{"formula": "CuBe3GaO5", "sg": "R3m", "xc": "HSEsol", "computed least direct gap [eV]": 3.75, "density [g/cm³]": 4.87, "energy above competing phases [meV/atom]": 45}
{"formula": "BaSrZr2SeS5", "sg": "P2_1/m", "xc": "r²SCANh", "computed least direct gap [eV]": 1.56, "computed band gap with spin-orbit coupling [eV]": 1.52, "density [g/cm³]": 4.41, "energy above competing phases [meV/atom]": 2}
{"formula": "K2(NO3)(N3)", "sg": "P-42_1m", "xc": "HSE", "computed least direct gap [eV]": 3.51}
{"formula": "olivine-type NaSmGeO4", "xc": "HSE", "remark": "4f levels left out", "computed least direct gap [eV]": 5.53, "computed band gap with spin-orbit coupling [eV]": 5.38}
{"formula": "MgZnO2", "sg": "I4_1/amd", "xc": "HSE", "computed least direct gap [eV]": 4.89, "experimental value": "MgZnO2 (alloy, P63mc): band gap = 4.5 eV (film)"}
{"formula": "CaZn2Ti2Ta2O12", "sg": "R-3", "xc": "HSE", "computed least direct gap [eV]": 5.36, "computed band gap with spin-orbit coupling [eV]": 5.31, "density [g/cm³]": 6.11, "energy above competing phases [meV/atom]": 28}
{"formula": "zinc-blende BN", "xc": "HSE", "computed least direct gap [eV]": 10.61, "experimental value": "BN (hexagonal (h-BN), P63/mmc): smallest direct gap = 6.45 eV (film, doped, 300 K, photocurrent excitation spectroscopy)"}
{"formula": "BaSr2Ti2GeO9", "sg": "P4/mmm", "xc": "HSE", "computed least direct gap [eV]": 3.67, "computed band gap with spin-orbit coupling [eV]": 3.29}